Calculated properties

Formula	Space group	System	experiment	Method	Remark	Result
GaBiO3	R-3, No. 148	lattice fixed to that of BiInO3	-	HSE06@PBE	-	computed band gap 2.5 eV
Mg7PbSe6Te2	Amm2	-2.4% uniaxial strain along [001]	-	HSE06@PBE	-	computed smallest direct gap 2.572 eV
GeWO5	I4mm	at 20 GPa	-	HSE06	-	computed smallest direct gap 3.944 eV
Sn2Ni3Au3	P-6m2, No. 187	-	-	MACE-MPA-0 (machine-learned potential)	-	elastic constant C11 101.0 GPa; elastic constant C12 101.7 GPa; elastic constant C13 110.2 GPa; elastic constant C33 173.2 GPa; elastic constant C44 38.70 GPa
wurtzite BeTe	P63mc, No. 186	-1.2% (0001) biaxial strain	-	PBE	-	static dielectric constant 8
Ga3Al5As8	P3m1	P3m1 order with 25% unlike pairs	-	PBEsol+D3(BJ)	-	computed smallest direct gap 1.009 eV
W3Hf4	Imm2, No. 44	-	-	LDA	-	density 16.59 g/cm³; mean distance to the nearest neighbour 2.668 Å; lattice constant a 2.798 Å; lattice constant b 4.687 Å; lattice constant c 19.32 Å; mean distance from the W site to its 12 nearest neighbours 2.944 Å
NbZrMoHfO8	P2, No. 3	-	-	r²SCAN	-	magnetic moment 0.2 μB per atom
AlCo	Cm, No. 8	+1% (010) biaxial strain	-	SevenNet-0 (machine-learned potential)	-	volume 12 Å³ per atom
HfRb4Se4	P-43m, No. 215	-	-	MACE-MPA-0 (machine-learned potential)	-	formation energy -1.2 eV per atom
HfZr3O8	Amm2	+1.5% uniaxial strain along [100]	-	PBEsol	-	electron effective mass 0.79 electron masses
Ti2Zr2HfN5	I4/mmm, No. 139	-2.4% (110) biaxial strain	-	revPBE	-	density of states within about 0.2 eV of the Fermi level 0.395 states/eV per atom
TiO2-II	Pbcn, No. 60	uniaxial strain ∥ [001]: -1.5%, transverse dimensions constant	-	rigid-ion Morse (force field)	-	lowest optical phonon at the zone centre (negative if imaginary) 224.9 cm⁻¹
MoWS4	P-6m2, No. 187	lattice fixed to that of WMoSe4	unstrained MoWS4 (alloy, P63/mmc): band gap 1.4 eV (photoluminescence at ambient conditions)	optB88-vdW	-	computed band gap 0.3 eV
In3Sc2YN6	P3m1, No. 156	+2% (0001) biaxial strain	-	HSE06	-	computed smallest direct gap 2.474 eV
VNb2TaO10	Pm, No. 6	P = 12 GPa	-	PBEsol	-	volume 13 Å³ per atom
BiLa2CaO6	R-3, No. 148	-	-	PBEsol	-	volume 16 Å³ per atom
TaYO4	P-4m2, No. 115	P = 1.5 GPa	TaYO4 (P2/c) at ambient pressure: volume 12.22 Å³/atom (diffraction)	PBEsol	-	volume 11 Å³ per atom
HfTiSi2	P21/m	+1.2% biaxial strain in the (001) plane	-	r²SCAN	-	density of states within about 0.2 eV of the Fermi level 0.253 states/eV per atom; energy relative to the unstrained cell 3.997 meV/atom; mean in-plane stress, positive in tension 3.460 GPa
GaInAs2	P3m1, No. 156	-	-	PBEsol	-	formation energy -0.2 eV per atom
AlScO3 perovskite	-	-	-	PBEsol	-	longest distance from Al to its first shell of neighbours 1.915 Å
Al3GaSb4	Pmm2, No. 25	-	-	LAK	doubtful: the k-mesh, or the interpolation on it, may be too coarse	density of states within about 0.2 eV of the Fermi level 0.590 states/eV per atom
NiBaRbO3	Cmce, No. 64	-	-	PBE+U	-	volume 18 Å³ per atom
NbCrS2Se2	P2/m, No. 10	+1.2% [010] uniaxial strain	-	rev-vdW-DF2	-	density of states within about 0.2 eV of the Fermi level 0.443 states/eV per atom; spin polarisation near the Fermi level 19.04 %; largest spin moment on one atom 2.430 μB; energy relative to the unstrained cell 0.931 meV/atom; uniaxial stress, positive in tension 1.372 GPa